DFT results

| Compound | Symmetry | Method | Smallest direct gap from eigenvalue self-consistent GW0 [eV] | experimental value |
|---|---|---|---|---|
| orthorhombic Li2HgSn2F12 | Cmm2, no. 35 | evGW0 from r2SCAN | 7.75 | - |
| tetragonal Be2GeCN4 | I-4, no. 82 | evGW0 from r2SCAN | 5.42 | - |
| Li3MgCd2Te3Br3 | Pmn21 | evGW0 from r2SCAN | 2.98 | - |
| tetragonal CdIn2SnP4 | I-4, no. 82 | evGW0 from r2SCAN | 1.24 | - |
| rutile GeO2 | P42/mnm | evGW0 from r2SCAN | 4.78 | band gap 4.68 eV (rutile, 10 K, optical absorption) |